Simulation summary

Formula, Symmetry, System, Functional, Remark, Result, measured
h-MgO, "P63/mmc, No. 194", P63/mmc starting geometry, DFT-LDA, -, static dielectric constant 7, "MgO (Fm-3m): static permittivity = 9.65 (298 K, dielectric measurement)"
trigonal CdMgSSe, "P3m1, No. 156", -, DFT (PBEsol), -, volume 25 Å³ per atom, -
orthorhombic BaSrZr2O6, "Cmmm, No. 65", -, DFT-LDA, -, computed smallest direct gap 3.288 eV, -
rhombohedral NaNbO3, "R3c, No. 161", +1.5% strain applied along the [0001] axis, DFT (PBE), -, lattice constant a 5.523 Å; lattice constant c 14.11 Å; density 4.383 g/cm³; mean distance to the nearest neighbour 1.998 Å; shortest distance from O to its first shell of neighbours 1.887 Å; longest distance from O to its first shell of neighbours 1.887 Å, "unstrained NaNbO3 (R3c): a = 5.486, c = 13.73 Å (84 K, diffraction); unstrained NaNbO3 (orthorhombic, Pbcm): density = 4.55 g/cm³"
cubic GaB3P4, "P-43m, No. 215", -, MACE-MPA-0 (machine-learned potential), -, volume 13 Å³ per atom, -
monoclinic Au3Ag2In2Sn3, "Pm, No. 6", pressure: 6 GPa, optB88-vdW, -, density of states within about 0.2 eV of the Fermi level 0.351 states/eV per atom, -
MnCo4, R-3m, -, DFT (PBEsol), doubtful, density of states within about 0.2 eV of the Fermi level 1.450 states/eV per atom; spin polarisation near the Fermi level -20.18 %; largest spin moment on one atom 1.491 μB, -
rhombohedral BiNiO3, "R3c, No. 161", +3% isotropic strain within the (11-20) plane, DFT (PBE), -, "largest spin moment on one atom 0.650 μB; energy relative to the unstrained cell 10.13 meV/atom; mean in-plane stress, positive in tension 4.632 GPa", "unstrained BiNiO3 (P-1): ordered moment = 1.76 μB (for Ni, 5 K, neutron powder diffraction)"
Sb4S3Te3, C2/m, -, PBE+D3(BJ), -, volume 28 Å³ per atom, -
orthorhombic InYB2N4, "Pmm2, No. 25", -, AM05, -, density of states within about 0.2 eV of the Fermi level 0.050 states/eV per atom, -
rhombohedral In2NAs, "R3m, No. 160", -2% strain applied along the [0001] axis, r2SCAN meta-GGA, -, "density of states within about 0.2 eV of the Fermi level 0.102 states/eV per atom; energy relative to the unstrained cell 3.509 meV/atom; uniaxial stress, positive in tension -2.648 GPa", -
ScCoGa5, P4/mmm, on the lattice of YCoGa5, DFT (PBE), -, density of states within about 0.2 eV of the Fermi level 0.337 states/eV per atom, -